Computed values

formula	symmetry	case	functional	remark	calculated band gap [eV]	experiment
Y₃GaO₆	Cmc2₁, no. 36	-	G0W0 with spin-orbit coupling	-	6.0	band gap 5.49 eV (powder, UV-visible absorption)
Cd2Ta2O7	Fd-3m	-	HSE06 hybrid DFT	-	3.6	band gap 3.35 eV
beta-Li₃PO₄	-	-	HSE06 hybrid DFT	-	8.0	Li3PO4 (Pnma): optical gap 8.16 eV (single crystal, 293 K, optical absorption edge at K = 100 cm-1)
La4ZrN4	P-3m1	-	r2SCAN meta-GGA	-	0.0	-
RbNaSmTaO₅	P4/nmm, no. 129	-	HSE06 hybrid DFT	4f levels left out	5.1	-
LaCoAl₄	Pmma, no. 51	-	r2SCAN meta-GGA	-	0.0	-
BiNbO4	Pnna	-	r2SCAN meta-GGA	-	3.5	optical gap 3.08 eV (at an unstated temperature, by diffuse reflectance, on a polycrystal)
Rb₂RuONBr₅	Pnma, no. 62	-	HSE06 hybrid DFT	-	3.1	-
CuBeGaSe3	Cc	-	HSE06 hybrid DFT	-	2.1	-
LaGaTe₂	Cmcm, no. 63	-	HSE06 hybrid DFT	-	0.0	-
NbSi₇O₁₆	P1, no. 1	-	HSE06 hybrid DFT	-	2.7	-
NaSrHfSbO₆	F4̄3m, no. 216	-	DD-RSH-CAM with spin-orbit coupling	-	7.0	-
Sb4SiTe7	P-3m1	-	HSE06 hybrid DFT	-	0.5	-
Ag₂CuPS₄	I4̄, no. 82	-	HSE06 hybrid DFT	-	2.3	-
sphalerite-type CdTe	-	-	DD-r2SCANH with spin-orbit coupling	-	1.6	band gap 1.45 eV (298 K)
Cu2GeSe2S	Cmc21	-	HSE06 hybrid DFT	-	1.0	-
Zr2Se3S3	Pm	-	HSE06 hybrid DFT	-	1.4	-
TmTaC₂	R3̄m, no. 166	-	r2SCAN meta-GGA	4f levels left out	0.0	-
Cu₂CdGeSeS₃	Cm, no. 8	-	DD-r2SCANH with spin-orbit coupling	-	1.3	-
irarsite (IrAsS)	P213	-	r2SCAN meta-GGA	-	1.9	-
Cd₁₆Zn₇SnSe₁₆S₈	P1, no. 1	without spin polarization	HSEsol	-	1.2	-
CdIn₄As₄Se	Pmn2₁, no. 31	-	HSE06 hybrid DFT	-	0.5	-
Mg₂Si	Fm3̄m, no. 225	start: r²SCAN	GW (G0W0@r2SCAN)	-	0.8	band gap 0.77 eV (antifluorite, 0 K)
Sr₁₅SnNb₈O₂₄N₈	Cm, no. 8	-	G0W0 with spin-orbit coupling	-	1.8	-
monoclinic Ga₂Se₃	-	-	HSE06 hybrid DFT	-	2.1	band gap 1.96 eV (β, 300 K, indirect, electroabsorption)
θ-Al₂O₃	C2/m, no. 12	-	HSE06 hybrid DFT	-	6.6	band gap 7.4 eV (θ)
GdO(NO3)	Cmme	-	r2SCAN+rVV10	-	3.2	-
CaLaFeSnO₆	Pc, no. 7	-	HSE06 hybrid DFT	-	3.5	-
PtSnS	P213	-	HSE06 hybrid DFT	-	1.1	-
β-FeSi₂	-	-	r2SCAN meta-GGA	-	0.9	band gap 0.87 eV (β, orthorhombic, 298 K, direct)
LaTa₃O₉	P2₁/m, no. 11	-	HSE06 hybrid DFT	-	5.2	LaTa3O9 (perovskite): band gap 3.87 eV
Na₅AgGe₂S₇	C2/c, no. 15	-	HSE06 hybrid DFT	-	2.9	-